DFT results

1. Pt₅Ni [Pm]: MACE-MPA-0 (machine-learned potential) V/N 15.1 Å³/atom
2. Ba₂AlInSn₂H₂ [Pm]: r2SCAN V/N 25.6 Å³/atom
3. InGa₂B₂Sb₅ [R3m]: r2SCAN V/N 25.6 Å³/atom
4. GeS₂ [P4₂/nmc]: rev-vdW-DF2 V/N 22.2 Å³/atom [experimental value: GeS2 (I-42d): volume 22.88 Å³/atom (diffraction)]
5. RbLi₂Br₃ [Immm]: HSE06 V/N 27.9 Å³/atom
6. Ca₂H₃Cl [P-3m1]: r2SCAN V/N 14.0 Å³/atom
7. Ta₈Cr [I4/mmm]: r2SCAN+rVV10 V/N 17.2 Å³/atom
8. YZrBi [I4/mmm]: SevenNet-0 (machine-learned potential) V/N 27.0 Å³/atom